DFT results

SrCu2Au3 (space group P6/mmm) by PBEsol -> V/N 18.6 Å³ per atom
Li3Sn (space group Fm-3m) by isotropic Eliashberg theory in r2SCAN -> isotropic Migdal–Eliashberg critical temperature 0.5 K
PtP2 (space group C2/c) by r2SCAN -> net spin moment 0.00 μB per atom
1T-HfTe2 (space group P-3m1) by PBEsol -> resistivity ρ at 300 K 61.3 μΩ-cm
Sr2O(CO3) (space group Amm2, no. 38) by r2SCAN, of the electrons alone, at long wavelengths -> index of refraction 1.719, birefringence 0.123
La3Pt4 (space group R-3, no. 148) by r2SCAN -> calculated band gap 0.00 eV; vs measured: band gap = 0 eV (a metal, no gap)
LiTlSe (space group P4/nmm, no. 129) by r2SCAN+rVV10 -> V/N 23.6 Å³ per atom
KNa7Be4I16 (space group P-1) by r2SCAN+rVV10 -> mass per unit volume 3.78 g/cm3, ΔE vs. competing phases 22 meV per atom, cohesive energy per atom 2.82 eV atom⁻¹
Ba3Ag2Te6 (space group Imm2, no. 44) by r2SCAN+rVV10 -> mass per unit volume 6.33 g/cm3, ΔE vs. competing phases -18 meV per atom, cohesive energy per atom 3.77 eV atom⁻¹
BaTl4As2 (space group Cmmm, no. 65) by r2SCAN+rVV10 -> mass per unit volume 8.88 g/cm3, ΔE vs. competing phases 2 meV per atom, cohesive energy per atom 2.96 eV atom⁻¹, DOS(EF) 0.33 per eV per atom
BiSCl (space group Pnma) by r2SCAN -> m*e along the lightest axis 0.29 m0, maximum directional electron effective mass 2.47 m0, electron density-of-states effective mass 1.48 m0, splitting between the lowest and next conduction bands at the conduction band minimum 0.45 eV, smallest splitting between the lowest and next conduction bands near the conduction band minimum 0.19 eV, mh* along the lightest direction 1.75 m0
Tl2PbZrS4 (space group C2/c) by r2SCAN -> ΔEf -1.06 eV atom⁻¹
YSbS (space group P4/nmm, no. 129) by r2SCAN -> V/N 23.9 Å³ per atom
CdTi(BO3)2 (space group R-3, no. 148) by r2SCAN -> mass per unit volume 4.57 g/cm3, ΔE vs. competing phases -3 meV per atom, cohesive energy per atom 6.10 eV atom⁻¹
zirconium monoarsenide (space group Fm-3m, no. 225) by linear response in PBEsol -> electron-phonon coupling constant λ 0.79
B4N4H3F3 (space group R3, no. 146) by HSE06 -> calculated band gap 6.15 eV
protactinium metal (space group Fm-3m, no. 225) by PET-OMat, Reuss's bound at 300 K (on a structure that the potential relaxed and DFT didn't) -> MLIP-predicted bulk modulus (Reuss average) at 300 K 78 GPa; vs measured: Pa (Pa-I, body-centered tetragonal, I4/mmm): bulk modulus = 118 GPa (298 K, isothermal, Birch-Murnaghan fit, high-pressure X-ray diffraction)
calcium scandium oxide (space group Fd-3m, no. 227) by r2SCAN -> ΔEf -3.67 eV atom⁻¹
Mg2PBr (space group R-3m, no. 166) by r2SCAN+rVV10 -> V/N 21.3 Å³ per atom
NaDyTi2O6 (space group Pmc21, no. 26) by r2SCAN -> ΔEf -3.36 eV atom⁻¹
TiMoP2 (space group P-6m2, no. 187) by r2SCAN -> LSPR quality factor −ε′/ε″ (λ = 633 nm) 0.00, optical reflectance for 633 nm light 54 %, light transmittance τv of a layer of thickness 10 nm under daylight illumination 17 %, difference in reflectivity between polarization directions at a wavelength of 633 nm 1 points, mean interband contribution to Im ε between 800 and 2500 nm 26.6, volume-normalized absorption cross-section of a small spherical particle in water, averaged over λ = 700–1350 nm 3.3 μm² per μm³
Ti2Be17 (space group R-3m) by r2SCAN -> mass per unit volume 2.48 g/cm3, ΔE vs. competing phases -36 meV per atom, cohesive energy per atom 4.10 eV atom⁻¹, DOS(EF) 0.19 per eV per atom; vs measured: density = 2.46 g/cm³ (rhombohedral, X-ray density)
terbium monotelluride (space group Fm-3m, no. 225) by PBE -> ΔEf -1.31 eV atom⁻¹; vs measured: formation enthalpy = -340 kJ/mol (powder, 298 K, EMF of concentration cells)
BeZnSn2As4 (space group I-4) by PBEsol, harmonic -> softest optical mode frequency at q = 0 in GGA-PBEsol (negative if unstable) 68 cm-1, highest zone-centre vibrational frequency in PBEsol neglecting LO–TO splitting 513 cm-1, PBEsol-calculated frequency of the lowest-lying cell-doubling phonon (negative for an unstable mode) 50 cm-1, most negative imaginary-mode wavenumber calculated with the PBEsol functional (0 if none) 0 cm-1, phonon ω_max (PBEsol) 517 cm-1, centroid of the PBEsol phonon density of states 194 cm-1